Computed values

compound, space group, case, functional, remark, result, expt.
HfMoGe, Pnma, (010) in-plane biaxial strain of +0.5%, DFT (PBEsol), -, lowest optical phonon frequency at Γ (imaginary shown as negative) 81.57 cm-1, -
In2AsN, P4/mmm, -, DFT (PBEsol), -, volume 18.0 Å³ per atom, -
Ti4Ru3Cu, Pmmm, -, r2SCAN meta-GGA, -, heat of formation -0.63 eV atom⁻¹, -
CaMnCoP2, I-4m2, -, PET-OMat-S (machine-learned potential), -, volume 14.8 Å³ per atom, -
Cs2SrZn2Se2S2, C2/m, -, r2SCAN meta-GGA, -, average distance from Se to the nearest atom 2.547 angstrom; average distance from S to the nearest atom 2.274 angstrom, -
zinc selenide, P6222, -, HSE06+D3, -, volume 20.5 Å³ per atom, ZnSe (F-43m): volume = 22.55 Å³/atom (diffraction)
Nb4Ir4Ga2BiSb, I-4, -, mBEEF, -, calculated direct band gap 0.540 eV, -
Ba4SrAu2S7O, Cm, (100) in-plane biaxial strain of +3%, r2SCAN meta-GGA, -, lowest optical phonon frequency at Γ (imaginary shown as negative) 44.54 cm-1, -
RbK2TlBr4, P2/m, -, r2SCAN meta-GGA, -, "density 3.786 g/cm3; average nearest-neighbor distance ⟨d_NN⟩ 3.323 angstrom; lattice constant a 8.192 angstrom; lattice constant b 4.734 angstrom; length of lattice vector c 8.242 angstrom; ∠(a, c) of the conventional cell 109.3 °", -
CaAl2Te2Se2, Pnc2, -, MACE-MPA-0+D3(BJ) (machine-learned potential), -, incompressibility 31 GPa, -
Ga2Al2P3N, P3m1, -, DFT (PBEsol), -, shear modulus (VRH average) 44.59 GPa; Young's modulus (Voigt–Reuss–Hill average) 115.5 GPa; elastic tensor component C11 147.3 GPa; elastic tensor component C12 69.44 GPa; elastic tensor component C13 53.52 GPa; elastic tensor component C33 205.1 GPa, -
ordered In0.5Ga0.5S0.5Se0.5, R3m, "biaxially strained by -3% in the (0001) plane, cell otherwise fixed", PBEsol+D3(BJ)+SOC, -, calculated band gap 0.87 eV, -
CsLiZnO2, I-4m2, -, MACE-MPA-0+D3(BJ) (machine-learned potential), -, volume 15.2 Å³ per atom, -
Ba4Ra2As3I3, P-1, -, HSE06 hybrid DFT, -, mean interatomic distance between barium and its 3 nearest neighbouring atoms 3.271 angstrom, -
Hf2RhGa, P4/mmm, -, HISS, -, electronic DOS in a window of about ±0.2 eV centered on the Fermi energy 0.629 states/eV per atom; average electron speed at the Fermi level 4.956 10⁵ m/s, -
Pb2AlNbO6, Pmm2, -, DFT (PBEsol), -, S-wave velocity of the polycrystalline material 3.234 km s⁻¹; Debye temperature from elastic wave velocities 465.6 K, -
Sc2Y3AlN6, Cmmm, -, DFT (PBEsol), -, heat of formation -1.66 eV atom⁻¹, -
KInMoWO8, P3m1, -, r2SCAN0, -, calculated band gap 6.82 eV, -
ordered Cd0.6Mg0.4S0.2Se0.8, R3m, -, HSE06 hybrid DFT, -, volume 27.2 Å³ per atom, -
BaNi3Li2, P6/mmm, -, r2SCAN meta-GGA, -, electronic DOS in a window of about ±0.2 eV centered on the Fermi energy 0.438 states/eV per atom; direction-averaged Drude plasma frequency 3.162 eV; basal-plane Drude plasma energy ħω_p 3.476 eV; c-axis Drude plasma frequency 2.413 eV; directionally averaged resistivity–mean free path product 19.24 10⁻¹⁶ Ω m²; product of resistivity and electron mean free path in the ab plane 15.69 10⁻¹⁶ Ω m², -
V2PdN, R3m, -, PET-OMAD-S (machine-learned potential), -, elastic tensor component C44 67.48 GPa; Poisson's ratio (Voigt–Reuss–Hill average) 0.337; polycrystalline longitudinal sound velocity 6.271 km s⁻¹; S-wave velocity of the polycrystalline material 3.111 km s⁻¹; Debye temperature from elastic wave velocities 463.6 K, -
ordered In0.4Al0.6As0.4Sb0.6, R3m, -, PET-OMat-S (machine-learned potential), without LO-TO splitting, highest phonon wavenumber at q = 0 (without LO–TO splitting) 342 cm-1, -
InNbO4, P2/c, -, evGW0@r2SCAN, -, calculated direct band gap 5.205 eV, -
B4 magnesium selenide, -, -, DFT (PBEsol), -, calculated direct band gap 2.523 eV, "MgSe (zinc blende, F-43m): band gap = 4.05 eV (300 K)"